First-principles data

Task: estimate the r2SCANh result for monoclinic ordered CuGaTe1.5Se0.5 [C2, no. 5].
Answer: calculated E_gap 1.21 eV

Q: What does DFT (PBEsol) give for cubic ordered Mg0.75Zn0.25Te [P-43m, no. 215] ((111) plane strained biaxially by +3%)?
A: The calculated E_gap is 1.51 eV.

Task: estimate the rSCAN result for orthorhombic PtSrAs [Fdd2, no. 43].
Answer: calculated E_gap 0.00 eV
When PtSrAs (P63/mmc) is measured, the band gap is 0 eV (a metal, no gap).

Q: What does r2SCAN+rVV10 give for ScRuP [P-62m]?
A: The calculated E_gap is 0.00 eV.

Task: estimate the r2SCAN+SOC result for Pt2Pd2Zn [C2/m].
Answer: calculated E_gap 0.00 eV

Q: What does LDA (VWN) give for ZnTe [F-43m] (+4.5% shear strain between [001] and [110])?
A: The calculated E_gap is 0.85 eV.
In the lab, unstrained ZnTe (cubic, F-43m) shows a band gap of 2.26 eV (300 K).

Q: What does MS-PBEl give for monoclinic CuMo3 [P2/m, no. 10]?
A: The calculated E_gap is 0.00 eV.

Task: estimate the HSE12s result for rhombohedral AuBaH3 [R3m, no. 160].
Answer: calculated E_gap 1.84 eV

Q: What does DFT (r2SCAN) give for Ca4LaB3O10 [Cm] (at 7.5 GPa)?
A: The calculated E_gap is 5.26 eV.

Task: estimate the hybrid DFT (HSE06) result for cubic Cd3BeS4 [P-43m, no. 215] (using the BeZn3S4 cell parameters).
Answer: calculated E_gap 3.38 eV

Q: What does DFT (PBEsol) give for rhombohedral barium zincate [R-3m, no. 166]?
A: The calculated E_gap is 2.39 eV.

Task: estimate the HSEsol result for orthorhombic TiSiTaC3 [Imm2, no. 44].
Answer: calculated E_gap 0.00 eV